First-principles data

Task: estimate the DFT-PBEsol result for Cu2CrScO4 (C2/m).
Answer: shear modulus (VRH average) 50.19 GPa, E<sub>VRH</sub> 136.3 GPa, highest zone-center phonon frequency of the computed cell 736.5 1/cm, largest single-site spin moment (m<sub>max</sub>) 2.537 μ_B, Poisson's ratio ν<sub>H</sub> in the Hill approximation 0.358 and polycrystalline longitudinal sound velocity 6.630 km/s

Q: What does DD-PBE0 give for 1T-HfSe<sub>2</sub> (P-3m1, No. 164)?
A: The calculated minimum vertical band gap is 2.049 eV.
In the lab, HfSe2 (P-3m1) shows a smallest direct gap of 2.02 eV (1T, reflectivity).

Task: estimate the DFT-PBEsol result for K<sub>4</sub>Na<sub>2</sub>PSb (P-6m2, No. 187).
Answer: cell volume per atom 33.3 Å^3/atom

Task: estimate the PBEsol+SOC result for TiCu2Ga (Fm-3m).
Answer: density of states within about 0.2 eV of the Fermi energy 0.413 states/eV per atom and average Fermi velocity 4.998 10⁵ m/s